Formula; Space group; Case; Theory; Remark; Result; observed
orthorhombic As4MgNa2Rb2Zn3; Fmm2; at a pressure of 1.5 GPa; r²SCAN; -; volume 24 Å³ per atom; -
tetragonal AlNi2Pd; P4/mmm; at a pressure of 5 GPa; PET-OMat-S (machine-learned potential); without LO-TO splitting; highest zone-center phonon 319 cm⁻¹; -
trigonal AlAsGaSb; P3m1; -; r²SCAN+D4; -; formation energy -0.3 eV per atom; -
tetragonal BaCuFSe; P4/nmm; -; HSE; -; "lattice constant a 4.242 Å; lattice constant c 9.202 Å; density 5.995 g/cm³; mean distance to the nearest neighbour 2.592 Å"; a = 4.239, c = 9.122 Å
TiV4W; F-43m; -1% biaxial strain in the (001) plane; SevenNet-l3i5 (machine-learned potential); -; volume 15 Å³ per atom; -
tetragonal GaSn2Zr; I4/mmm; -; GGA-PBEsol; without LO-TO splitting; highest zone-center phonon 160 cm⁻¹; -
tetragonal HfO8TiZr2; I-42m; under biaxial strain of -1% in the (001) plane; HSE; -; strain normal to the (001) plane 0.618 %; -
orthorhombic Nb2Si6Zr; C222; -; WC; -; volume 15 Å³ per atom; -
rhombohedral BaCdGaPd; R3m; uniaxial [0001] strain of -2%; r²SCAN; -; calculated band gap 0.0 eV; -
Nb6MoZn; I4/mmm; -; HSE; -; lowest optical phonon at the zone centre (negative if imaginary) 96.26 cm⁻¹; -
tetragonal AsScSe; I4/mmm; -; PET-OMat-S (machine-learned potential); -; formation energy -1.2 eV per atom; -
orthorhombic Al2MoNi; Cmmm; -; SG4; -; volume 13 Å³ per atom; -
tetragonal Co3Fe2Mn; P4/mmm; -; vdW-DF-C09; -; "density of states within about 0.2 eV of the Fermi level 0.569 states/eV per atom; spin polarisation near the Fermi level 14.54 %; largest spin moment on one atom 2.906 μB"; -
tetragonal BaPdSiZn2; I4mm; applied [110]–[001] shear of +4.5%; r²SCAN; without LO-TO splitting; highest zone-center phonon 271 cm⁻¹; -
monoclinic O4Sr; P2/m; -; r²SCAN+rVV10; -; volume 14 Å³ per atom; -
monoclinic AlB3P3Sb; Cm; -; HSE; -; volume 15 Å³ per atom; -
rhombohedral Cl3H4NSn; R3; at a pressure of 3 GPa; HSE06+D3; -; lowest optical phonon at the zone centre (negative if imaginary) 51.40 cm⁻¹; -
MgZn3Se3Te; Pmm2; -; rMS-RPBEl; -; formation energy -0.7 eV per atom; -
hexagonal LiSiSr; P6_3/mmc; -; GGA-PBEsol; doubtful; density of states within about 0.2 eV of the Fermi level 1.040 states/eV per atom; -
tetragonal CsIn2KPb2; P4mm; applied [100]–[001] shear of +1.12%; r²SCAN+rVV10; doubtful; density of states within about 0.2 eV of the Fermi level 0.175 states/eV per atom; -
cubic Ni3Rh; Pm-3m; -; HSE; -; "elastic constant C44 179.6 GPa; largest spin moment on one atom 1.117 μB; Poisson's ratio (Hill average) 0.280; longitudinal speed of sound in a polycrystal 5.543 km/s; transverse speed of sound in a polycrystal 3.066 km/s; elastic Debye temperature 445.1 K"; -
cubic CHf3N3Zr; Pm-3m; under biaxial strain of +1.6% in the (110) plane; GGA-PBEsol; -; lowest optical phonon at the zone centre (negative if imaginary) 144.2 cm⁻¹; -
monoclinic NNb; Cm; with the lattice vectors of WN; HSE; -; calculated band gap 0.0 eV; unstrained NNb (Fm-3m): band gap = 0 eV (a metal, no gap)
trigonal Cd2HgS4Zn; P3m1; -; PET-MAD-S 1.6+D3(BJ) (machine-learned potential); -; volume 24 Å³ per atom; -